How well do first-principles methods describe C2H4N4O2S2 (P21/c)?

Volume. Experiment gives 11.74 Å³/atom (293 K, diffraction). Calculations give 11.18 Å³/atom with r²SCAN+rVV10.